First-principles data

compound & space group & case & functional & remark & result & experiment \\
\hline
WTaSe2Te2 & P3m1, #156 & - & v2-sregTM & - & mean density of states in a window of roughly ±0.2 eV centred on EF 0.494 states/eV per atom & - \\
NiWO4 & P2/c & - & BEEF-vdW & not the ground state & maximum atom-resolved spin moment 1.577 μ_B & ordered moment = 2.25 μB (single crystal, for Ni, single-crystal neutron diffraction) \\
LaAuSe2 & Pnnm & -4.5% biaxial strain in the (010) plane, other dimensions held & DFT (PBEsol) & - & elastic strain energy 34.18 meV/atom; mean in-plane stress (negative in compression) -4.936 GPa & - \\
NbLaCa2O6 & R-3, #148 & - & hybrid DFT (HSE06) & - & calculated smallest direct gap 5.146 eV & - \\
SrMg2H6 & P-31m & - & DFT (r2SCAN) & - & relative permittivity εr (electronic contribution, averaged over directions) 3.337; n∞ (orientational average) 1.827; double refraction (ne − no) -0.038 & - \\
Fe3GeAl2 & P4/mmm, #123 & - & PET-OMat-S (machine-learned potential) & - & volume 11.9 Å3/atom & - \\
Al2CuZr & P4/mmm, #123 & - & AM05 & without LO-TO splitting & top zone-centre optical mode 356 cm⁻¹ & - \\
Ti5Mg & P-6m2, #187 & - & HSE03 & - & mean density of states in a window of roughly ±0.2 eV centred on EF 0.614 states/eV per atom & - \\
NbPt2Al & P4/mmm & - & DFT (PBEsol) & - & bulk elastic modulus 229 GPa & - \\
HgCu2SiS4 & Pc, #7 & - & CHGNet 0.3.0 (machine-learned potential) & - & minimum optical phonon frequency ω_min at the Γ point (imaginary modes negative) 28.52 cm⁻¹ & - \\
GaCo2LiS4 & I-42m, #121 & - & SCAN+rVV10 & - & electron band mass 1.87 mₑ & - \\
InNaRb2I4 & P2/m, #10 & - & DFT (r2SCAN) & - & volume 44.4 Å3/atom & - \\